{"compound": "Mg3ZnO4", "space_group": "P4/mmm", "method": "MACE-MPA-0 (machine-learned potential)", "cell volume per atom [A^3/atom]": 10}
{"compound": "RuCo2NiSi8", "space_group": "P2/m", "method": "PET-OMat-S (machine-learned potential)", "cell volume per atom [A^3/atom]": 14}
{"compound": "ordered Zn0.5Cd0.5Te", "space_group": "P-4m2", "system": "at 3 GPa", "method": "GGA-PBEsol", "cell volume per atom [A^3/atom]": 30}
{"compound": "RhCo2", "space_group": "C2/m", "system": "uniaxial [010] strain of -3%", "method": "PET-OMat-S (machine-learned potential)", "cell volume per atom [A^3/atom]": 12}
{"compound": "PtMn", "space_group": "P4/mmm", "experiment": "volume 14.66 Å³/atom (diffraction)", "method": "r²SCAN", "remark": "not the ground state", "cell volume per atom [A^3/atom]": 15}
{"compound": "InAlN2", "space_group": "P3m1", "system": "+2% uniaxial strain along [0001]", "method": "GGA-PBE", "cell volume per atom [A^3/atom]": 13}
{"compound": "Al3NiN", "space_group": "Pm-3m", "method": "RPBE", "cell volume per atom [A^3/atom]": 12}
{"compound": "ordered Si0.5Ge0.5O2", "space_group": "P-42_1m", "method": "r²SCAN", "cell volume per atom [A^3/atom]": 9}